- Gd2RhPd3Sn2 (space group P-4m2): PBE incompressibility 113 GPa
- monoclinic Be₄Rb₂SiAs₂ (space group #10): r2SCAN+rVV10 incompressibility 26 GPa
- hexagonal Cr₂NH (space group #194): r2SCAN incompressibility 227 GPa
- hexagonal SnHfLi (space group #194): r2SCAN incompressibility 88 GPa
- trigonal In₂Zn₂YbCa (space group #164): r2SCAN incompressibility 49 GPa
- cubic Cu₃AsS₄ (space group #215): r2SCAN incompressibility 80 GPa
- tetragonal LiNaRb₂O₂ (space group #129): r2SCAN incompressibility 30 GPa
- tetragonal Os₄EuB₄ (space group #86): r2SCAN incompressibility 260 GPa
- tetragonal SnCo₂Sc₂ (space group #127): r2SCAN incompressibility 98 GPa
- hexagonal Mg₂YbB₆ (space group #191): r2SCAN incompressibility 149 GPa
- BiBO3 (space group P21): r2SCAN+rVV10 incompressibility 29 GPa
- Pd8In2Se (space group P4/mmm): r2SCAN incompressibility 152 GPa
- VMo2Si6 (space group C222): r2SCAN incompressibility 211 GPa
- orthorhombic In₂PtBa (space group #63): r2SCAN incompressibility 51 GPa
- WC-type TaN: PBE incompressibility 339 GPa [experiment: bulk modulus 351 GPa (powder, in situ high-pressure X-ray diffraction)]
- tetragonal Pt₂YGe₂ (space group #129): r2SCAN incompressibility 143 GPa